Calculated properties

Task: estimate the PBEsol+D3(BJ) result for MgCd3S4 in P3m1 (+3% uniaxial strain along [0001]).
Answer: mean atomic volume 24 Å³ per atom

Task: estimate the LDA result for KRbH2F4 in I422 (2 GPa).
Answer: mean atomic volume 13 Å³ per atom

Task: estimate the PBEsol result for TiRu2RhAl2 in P2/m.
Answer: mean atomic volume 13 Å³ per atom

In experiments on CaAuP (P63/mmc), the volume is 20.47 Å³/atom (diffraction).
Q: What does PET-OMat-S+D3(BJ) (machine-learned potential) give for CaAuP in Cmcm?
A: The mean atomic volume is 20 Å³ per atom.